Formula  Space group  observed  Method  Computed band gap [eV]
C₃H₅NS₂  P1̄, no. 2  -  HSE06  3.8
LiGaSi₂O₆  C2/c, no. 15  -  HSE06  6.5
Ca2(O2)F2  P-3m1  -  HSE06  5.6
barium hexafluoroplatinate  R3̄, no. 148  -  HSE06  4.9
double perovskite Ca₂ScNbO₆  -  -  HSE06  4.9
KYMnWO6  P21  -  HSE06  3.4
K₅AgI₄  I4/m, no. 87  -  HSE06  3.1
zinc-blende CdS  F-43m  band gap 2.42 eV (sphalerite, 298 K)  HSEsol  2.0
Rb₃BP₂  C2/c, no. 15  -  r2SCAN  2.1
potassium plumbite  P1̄, no. 2  -  DD-r2SCANH with spin-orbit coupling  3.8
calcium orthotellurate  R3̄, no. 148  -  HSE06  5.0
BaLu₂S₄  Pnma, no. 62  -  HSE06  2.6
Cu₂CdGeTeSe₃  Cm, no. 8  -  HSE06  0.8
C15 HfNi₂  -  -  PBEsol  0.0
Sr₃Ga₂O₆  R3̄, no. 148  -  r2SCAN0  5.6
Mg₃Se₂S  P3̄m1, no. 164  -  HSE06  2.8
aluminum antimonate  I4̄, no. 82  -  HSE06  5.1
ScTi₃N₄  R3̄m, no. 166  -  r2SCAN  0.0
La₃Cu₃Bi₄  I4̄3d, no. 220  -  HSEsol  0.5
lacroixite (NaAl(PO₄)F)  -  -  HSE06  7.8
chalcopyrite cadmium tin phosphide  -  band gap 1.17 eV (chalcopyrite, direct, lowest interband transition A)  HSE06  1.1
Ce3As2N2  C2/m  -  r2SCAN  0.5
V₃C  P6₃22, no. 182  -  r2SCAN  0.0
Bi₃FeO₆  Cmc2₁, no. 36  -  HSE06  3.1
lithium ruthenate  C2/m, no. 12  Li2RuO3 (monoclinic dimerized honeycomb (valence bond crystal), P21/m): band gap 0.11 eV (single crystal, 300 K, infrared reflectance with Tauc-Lorentz fit)  r2SCAN  0.0
calcium tellurate  Pbcn, no. 60  -  r2SCAN  3.2
24R-SiC  R3m  band gap 2.73 eV (24R, indirect, exciton energy gap, free-exciton binding energy not added, low temperature, optical absorption and luminescence)  HSE06  2.6
layered LiCrO2  R-3m  -  HSE06  5.0
Bi₃InS₆  P2₁/m, no. 11  -  HSE06  1.8
In2Te  Pnma  -  HSE06  0.0
cobalt hydroxyphosphate  Pnnm, no. 58  -  r2SCAN+U+rVV10  3.1
ZrFe₅Si₃  P6₃/m, no. 176  -  r2SCAN  0.0